Computed values

Sn$_{3}$SiO$_{8}$ [Cmmm] / PBEsol (remark: doubtful) / direction-averaged optical dielectric constant: 4.403 / isotropically averaged refractive index n(λ → ∞): 2.098
Sb2S3 [C2/m] / PBE+D3(BJ) (remark: doubtful) / direction-averaged optical dielectric constant: 13.46 / isotropically averaged refractive index n(λ → ∞): 3.668 [observed: Sb2S3 (Pnma): electronic permittivity 7.2 (in the basal plane, 320 K, infrared reflectance); Sb2S3 (amorphous): refractive index 2.943 (at 800 nm, ellipsometry)]
HfSi$_{7}$C$_{8}$ [P3m1] / PBE (remark: doubtful) / direction-averaged optical dielectric constant: 8.817 / isotropically averaged refractive index n(λ → ∞): 2.969
B$_{4}$P$_{2}$AsSb [Cm] / PBEsol (remark: doubtful) / direction-averaged optical dielectric constant: 10.19 / isotropically averaged refractive index n(λ → ∞): 3.192
BaSr2PAs [P4mm] / PBE (remark: doubtful) / direction-averaged optical dielectric constant: 6.590 / isotropically averaged refractive index n(λ → ∞): 2.567
wurtzite AlN [P63mc], +1% uniaxial strain along [0001] / PBE / direction-averaged optical dielectric constant: 4.490 [observed: unstrained AlN (P63mc): electronic permittivity 4.6]
YScAlN$_{3}$ [P3m1], in the YScGaN$_{3}$ lattice / LDA / direction-averaged optical dielectric constant: 9.478
InAl$_{2}$PAs$_{2}$ [I$\bar{4}$m2], at p = 2 GPa / PBEsol (remark: doubtful) / direction-averaged optical dielectric constant: 10.14 / isotropically averaged refractive index n(λ → ∞): 3.184
griceite (LiF) / LDA / direction-averaged optical dielectric constant: 2.118 / isotropically averaged refractive index n(λ → ∞): 1.456 / n$_{e}$ − n$_{o}$: 0.000 [observed: electronic permittivity 1.92 (square of refractive index), refractive index 1.39 (visible spectrum)]
Mo$_{4}$Se$_{5}$Te$_{3}$ [Pm], (001) in-plane biaxial strain of -1.5%, no out-of-plane cell relaxation / r²SCAN+D3(BJ)-ATM (remark: doubtful) / direction-averaged optical dielectric constant: 13.80 / isotropically averaged refractive index n(λ → ∞): 3.715
YScInN$_{3}$ [P3m1] / LDA / direction-averaged optical dielectric constant: 9.419 / isotropically averaged refractive index n(λ → ∞): 3.069
4H-ZnS / LDA / direction-averaged optical dielectric constant: 6.118 / isotropically averaged refractive index n(λ → ∞): 2.474 / n$_{e}$ − n$_{o}$: 0.011 [observed: ZnS (cubic, F-43m): refractive index 2.35 (at 633 nm, bulk, mean index); ZnS (phase not stated): electronic permittivity 5.2 (optical dielectric constant); ZnS (wurtzite, P63mc): size of the birefringence 0.004 (single crystal, at 1400 nm)]
TiSiO$_{4}$ [Cmmm], (001) plane strained biaxially by +0.75% / PBEsol (remark: doubtful) / direction-averaged optical dielectric constant: 5.774
SrCl$_{2}$ [Pnnm] / r²SCAN+D3(BJ) / direction-averaged optical dielectric constant: 2.552 / isotropically averaged refractive index n(λ → ∞): 1.597 [observed: SrCl2 (Fm-3m): refractive index 1.65 (at 589 nm); SrCl2 (fluorite, Fm-3m): electronic permittivity 2.72 (low temperature)]
GaAl$_{2}$As$_{2}$Sb [Imm2] / PBEsol (remark: doubtful) / direction-averaged optical dielectric constant: 11.99
ferroelectric LiNbO$_{3}$ [R3c], -3% [1$\bar{1}$00] uniaxial strain, lateral dimensions fixed / r²SCAN+D3(BJ) / direction-averaged optical dielectric constant: 4.954 / isotropically averaged refractive index n(λ → ∞): 2.226 [observed: unstrained LiNbO3 (R3c): electronic permittivity 4.5 (single crystal, at 1060 nm, square of refractive index at 1.06 um), refractive index 2.29 (at 600 nm)]
WMoS$_{2}$Se$_{2}$ [P$\bar{6}$m2], (0001) plane strained biaxially by +1% / PBE+D3(BJ) (remark: doubtful) / direction-averaged optical dielectric constant: 13.13
TlBr [F$\bar{4}$3m] / PBE / direction-averaged optical dielectric constant: 3.114 / isotropically averaged refractive index n(λ → ∞): 1.765 / n$_{e}$ − n$_{o}$: 0.000 [observed: TlBr (Pm-3m): refractive index 2.25 (at 18519 nm); TlBr (cubic, Pm-3m): electronic permittivity 5.34]
CsCl-type RbCl, (110) plane strained biaxially by -1% / PBE / direction-averaged optical dielectric constant: 2.716 [observed: unstrained RbCl (NaCl structure, Fm-3m): electronic permittivity 2.19 (square of refractive index)]
GeSiO$_{4}$ [Cmmm], in the SnSiO$_{4}$ lattice / PBEsol (remark: doubtful) / direction-averaged optical dielectric constant: 4.661
MgHgF$_{4}$ [Cmmm], (100) plane strained biaxially by -1.6% / PBE / direction-averaged optical dielectric constant: 2.628
Ba$_{2}$ZrPbO$_{6}$ [P4/mmm] / PBEsol (remark: doubtful) / direction-averaged optical dielectric constant: 5.646 / isotropically averaged refractive index n(λ → ∞): 2.376
TlPbI$_{3}$ [Cmcm], [001], [100] shear strain component = +1.5% / PBE / direction-averaged optical dielectric constant: 6.191 / isotropically averaged refractive index n(λ → ∞): 2.488
Mg2ZrTiO6 [P4/mmm] / AM05 (remark: doubtful) / direction-averaged optical dielectric constant: 5.716
Sr$_{3}$NCl$_{3}$ [Pm$\bar{3}$m] / PBE+D3 (remark: doubtful) / direction-averaged optical dielectric constant: 4.771 / isotropically averaged refractive index n(λ → ∞): 2.184
wurtzite CuI, +2% [0001] uniaxial strain / PBE (remark: doubtful) / direction-averaged optical dielectric constant: 6.183 / isotropically averaged refractive index n(λ → ∞): 2.486 [observed: unstrained CuI (F-43m): electronic permittivity 4.84; unstrained CuI (cubic, F-43m): refractive index 2.346 (at 589 nm)]
SnSiO4 [Cmmm], +1.6% biaxial strain in the (100) plane, other dimensions held / r²SCAN+D3(BJ) / direction-averaged optical dielectric constant: 3.999
TiO$_{2}$ [P3$_{2}$21] / PBEsol / direction-averaged optical dielectric constant: 3.663 / isotropically averaged refractive index n(λ → ∞): 1.914 / n$_{e}$ − n$_{o}$: 0.036 [observed: TiO2 (phase not stated): refractive index 2.9 (at 488 nm, 298 K); TiO2 (rutile, P42/mnm): electronic permittivity 7 (single crystal, direction not clearly stated), size of the birefringence 0.287 (mean value)]
MgZnTe$_{2}$ [P$\bar{4}$m2], (001) plane strained biaxially by +3% / PBEsol (remark: doubtful) / direction-averaged optical dielectric constant: 7.245 / isotropically averaged refractive index n(λ → ∞): 2.692
CuAu-ordered GaAlAs$_{2}$ [P$\bar{4}$m2] / RPBE / direction-averaged optical dielectric constant: 10.64
InGa3Se2S2 [P3m1], at 6 GPa / PBE+D3(BJ) (remark: doubtful) / direction-averaged optical dielectric constant: 8.339 / isotropically averaged refractive index n(λ → ∞): 2.888
PbHgSeTe [P63mc], +0.8% biaxial strain in the (0001) plane / PBE+D3(BJ) (remark: doubtful) / direction-averaged optical dielectric constant: 12.87 / isotropically averaged refractive index n(λ → ∞): 3.588